[SevenNet-l3i5 (machine-learned potential)] tetragonal ordered Ni5Al0.5Ga0.5As [I4/mmm]: cell volume per atom = 12.3 Å3/atom
[PET-OMAD-S (machine-learned potential)] CdNb2O6 [C2/m], -2.4% biaxial strain in the (001) plane: cell volume per atom = 12.9 Å3/atom
[DFT-PBEsol] tetragonal PtFe2CoNi [P4mm]: cell volume per atom = 11.8 Å3/atom
[PET-MAD-S 1.6 (machine-learned potential)] rhombohedral In4AlN4Sb [R3m], (0001) biaxial strain, ε = -2%: cell volume per atom = 17.1 Å3/atom
[MACE-MPA-0 (machine-learned potential)] rhombohedral Fe2Ir2Pd3 [R3m]: cell volume per atom = 14.3 Å3/atom
[PET-MAD-S 1.6 (machine-learned potential)] KLiZn3O4 [Cm], +1.5% biaxial strain in the (001) plane: cell volume per atom = 12.4 Å3/atom
[DFT-HSE06] Cu3Au-type ScIr3: cell volume per atom = 14.9 Å3/atom
[r2SCAN+rVV10] trigonal Pt2Ni3In4 [P3m1]: cell volume per atom = 17.3 Å3/atom
[EAM (force field)] monoclinic Pt2AuCu2Pd3 [C2/m], +2.4% axial strain in the [010] direction: cell volume per atom = 14.3 Å3/atom
[rSCAN] pyrite-type PtP2 [Pa-3]: cell volume per atom = 15.6 Å3/atom [measured: volume 15.40 Å³/atom (diffraction)]
[MACE-MPA-0 (machine-learned potential)] NbCo4Al3 [I4/mmm], -2% biaxial strain in the (001) plane: cell volume per atom = 12.3 Å3/atom
[DFT-r2SCAN] monoclinic AuCu3Sn4 [C2/m], (100) biaxial strain, ε = -1.6%: cell volume per atom = 19.3 Å3/atom